[HSE06 hybrid DFT] Ta5Bi intermetallic in Cmmm, no. 65, same cell size and shape as Zr5Bi: calculated bandgap energy = 0.00 eV
[HISS] Ti2MnFe in Fm-3m: calculated bandgap energy = 0.00 eV
[DFT-LDA] Re2SSe3 in P3m1 (remark: doubtful: it relaxed to a cell whose proportions differ from the given one's by over 8%): calculated bandgap energy = 0.00 eV
[HSE06 hybrid DFT] ordered Mg3PdAl0.5Ga0.5 in Pmm2, no. 25, [010] axis strained uniaxially by -0.5%: calculated bandgap energy = 0.00 eV
[GLLB-SC] PbBeZnSe3 (lead beryllium zinc selenide) in P3m1, no. 156: calculated bandgap energy = 1.21 eV
[DFT (PBEsol)] Rb3RhH6 in Fm-3m, at 6 GPa: calculated bandgap energy = 3.41 eV
[SOGGA] Cr2B in Fddd, +1.2% biaxial strain in the (001) plane: calculated bandgap energy = 0.00 eV; vs experimental value: unstrained Cr2B (Fddd): band gap = 0 eV (a metal, no gap)
[WC] Mg3S2Te in P-3m1, no. 164, [11-20] axis strained uniaxially by -3%: calculated bandgap energy = 0.00 eV
[HSE06 hybrid DFT] HfAl8 intermetallic in I4/mmm, no. 139: calculated bandgap energy = 0.00 eV
[HSE06 hybrid DFT] bixbyite In2O3, biaxially strained by +0.75% in the (111) plane: calculated bandgap energy = 2.52 eV; vs experimental value: unstrained In2O3 (cubic, Ia-3): band gap = 2.6 eV (indirect, forbidden)
[ωB97X] PTlF6 in R-3: calculated bandgap energy = 11.78 eV
[MN12-SX] Sr3GeO in Pnma, no. 62, 2 GPa: calculated bandgap energy = 0.73 eV
[r2SCAN meta-GGA] TlSe-type In0.5Ga0.5Te, [100] axis strained uniaxially by +1% (remark: doubtful: the gap is so narrow that the bands may be crossed or inverted): calculated bandgap energy = 0.07 eV
[M08-HX] Sn3PbTe4 (tin lead telluride) in Pm-3m, no. 221: calculated bandgap energy = 2.73 eV
[HSE06+D3(BJ)] C6N4 in P21/c, no. 14: calculated bandgap energy = 2.99 eV
[AM05] FeAl intermetallic in R-3m, no. 166 (remark: not the ground state): calculated bandgap energy = 0.00 eV; vs experimental value: FeAl (Pm-3m): band gap = 0 eV (metallic, no gap)
[SCAN] InN (indium nitride) in P42/mnm, no. 136, biaxially strained by -1% in the (001) plane (remark: doubtful: the gap is so narrow that the bands may be crossed or inverted): calculated bandgap energy = 0.13 eV; vs experimental value: unstrained InN (P63mc): band gap = 0.7 eV (approximate)
[HSE06 hybrid DFT] Nb6AlSb (niobium aluminum antimonide) in Pm-3, no. 200, same cell size and shape as Nb6AlGa: calculated bandgap energy = 0.00 eV
[HSE12s] ScPd2Ga4 intermetallic in R-3m, no. 166, uniaxial [11-20] strain of +2%, laterally clamped: calculated bandgap energy = 0.00 eV
[sX-LDA] ScSi2 (scandium silicide) in I4/mmm, no. 139: calculated bandgap energy = 0.00 eV
[HSE12s] Na2MgZrSeS3 in C2/m, C2/m order with 50% unlike pairs: calculated bandgap energy = 1.91 eV
[r²SCAN+D3(BJ)] hexagonal C40 TiSi2, biaxially strained by -2% in the (10-10) plane: calculated bandgap energy = 0.00 eV; vs experimental value: unstrained TiSi2 (Fddd): band gap = 0 eV (a metal, no gap)
[GW (G0W0 from LDA)] InBr (indium bromide) in Cmcm, no. 63: calculated bandgap energy = 1.29 eV; vs experimental value: band gap = 2.13 eV (single crystal, 2 K, wavelength-modulated absorption)
[AM05] TaIr2Al5 intermetallic in I4/mmm, no. 139, same cell size and shape as TaCo2Al5: calculated bandgap energy = 0.00 eV